MgHgZnTe₃ (Imm2, orthorhombic); DFT-PBEsol; volume: 31.9 Å³ per atom
rutile-type CrO₂; DFT-PBEsol; volume: 9.3 Å³ per atom [lab value: volume = 9.50 Å³/atom (diffraction)]
WMo₂S₃Se₃ (Cm, monoclinic); SevenNet-l3i5+D3(BJ) (machine-learned potential); volume: 18.2 Å³ per atom
Ni₂CuAg₃ (Amm2, orthorhombic); EAM (force field); volume: 14.7 Å³ per atom
In5GaPSb4As (Cm); WC; volume: 31.3 Å³ per atom
tetragonal PbTiO₃; DFT-PBE (remark: doubtful); volume: 14.1 Å³ per atom [lab value: volume = 12.68 Å³/atom (298 K, diffraction)]
Si₂CGe (P-4m2, tetragonal); PET-MAD-S 1.6 (machine-learned potential); volume: 14.9 Å³ per atom
ferruccite (NaBF4) (Cmcm); DFT-r2SCAN; volume: 11.4 Å³ per atom [lab value: volume = 12.11 Å³/atom (diffraction)]